We ran r²SCAN on BCuS2 (#122) and found that its ionisation energy of a hydrogen-like donor is 78.9 meV, its effective Bohr radius of a hydrogenic donor is 10.0 Å and its static permittivity εs in the screened Coulomb potential of a point charge is 9.1.
When C2NbV (#166) is calculated with r²SCAN, the theoretical density is 6.89 g/cc, the E_hull (compound itself excluded from the hull) is 86 meV per atom, the cohesive energy is 7.11 eV/atom and the density of states at the Fermi energy is 0.40 per eV per atom.
We ran HSE on MgO5Sn2 (#63) and found that its calculated band gap Eg is 3.67 eV.
When the (010) surface of KV3Te3 (P-1) is calculated with r²SCAN+rVV10, the ionization energy is 4.10 eV.
We ran r²SCAN+U on AlIrO8V2(110) surface (#12) and found that its H2O adsorption energy (ΔE_ads) at a cationic metal or metalloid center is -1.37 eV, its NH3 adsorption energy (ΔE_ads) at a cationic metal or metalloid center is -2.04 eV and its cation-site adsorption energy of H2O relative to that of NH3 is 0.67 eV.
We ran r²SCAN on dihafnium nitride(100) surface (#141) and found that its E_vac − EF is 3.27 eV.
When CaAl2S4 (P-3m1) is calculated with HSE, the calculated direct gap Eg^dir is 2.69 eV. Experimentally, CaAl2S4 (Fddd) has a band gap of 4.83 eV (single crystal, 13 K, optical absorption).
We ran GGA-PBEsol on alpha-quartz silicon dioxide (#154) and found that its modulus of rigidity is 40 GPa and its elastic modulus is 85 GPa. Experimentally, it has a shear modulus of 29.47 GPa (quartz, single crystal, effective shear modulus of the quartz crystal microbalance plate, not an isotropic average) and a Young's modulus of 76 GPa (quartz, single crystal, whisker, tensile along whisker axis).
We ran r²SCAN on O6PaSr2Y (#14) and found that its theoretical density is 6.31 g/cc, its E_hull (compound itself excluded from the hull) is -27 meV per atom and its cohesive energy is 6.76 eV/atom.
When O4RuTa(100) surface (#65) is calculated with r²SCAN, the surface energy γ is 0.77 J/m².
When Mg4ZnS5 (P2/m) is calculated with r²SCAN+U, scaled to measurement, the r2SCAN+U-derived photon energy of Mn(II) emission is 1.85 eV.
We ran r²SCAN on Pd2Sc(001) surface (#139) and found that its surface energy γ is 1.39 J/m².
We ran r²SCAN+rVV10 on S2SrY (#129) and found that its E_form is -2.34 eV/atom.
When BaPbSe2SnTe (#8) is calculated with r²SCAN+rVV10, the atomic volume is 32.4 Å³ per atom.
When AlB17Mg12O39 (#82) is calculated with r²SCAN, the theoretical density is 2.93 g/cc, the E_hull (compound itself excluded from the hull) is 37 meV per atom and the cohesive energy is 6.27 eV/atom.
When Ge8In2N14PbSr (#143) is calculated with r²SCAN, the E_form is -0.20 eV/atom.
We ran r²SCAN+U on CuIrO2(20-23) surface (#194) (remark: may be polar) and found that its surface energy γ is 1.24 J/m².
We ran r²SCAN on La6O12Ta (#148) and found that its magnetic moment per atom is 0.05 Bohr magnetons per atom.
When AlAs4CuSi2(211) surface (#82) is calculated with r²SCAN, the surface energy γ is 0.86 J/m².
We ran r²SCAN on H4Li2O6Te (#12) and found that its r2SCAN-calculated ε_inf is 2.93.
We ran r²SCAN+rVV10 on Mg2SeS (P-6m2) and found that its calculated band gap Eg is 3.31 eV.
When the neutral tellurium vacancy (V_Te) in CuNaSb2Sr4Te2 (#59) (Te-rich) is calculated with r²SCAN+rVV10, the defect formation enthalpy ΔHf is 4.59 eV.
We ran r²SCAN on Gd2LuNO5Ti (#36) and found that its E_hull (compound itself excluded from the hull) is 51 meV per atom.
We ran a search for hops corrected in HSE06 (with a learned potential, which alone relaxed some or all structures) on lithium orthovanadate (#217) (remark: here with no correction for the supercell's size) and found that its energy barrier for interstitial hydrogen migration in three dimensions with the HSE06 hybrid functional is 0.79 eV.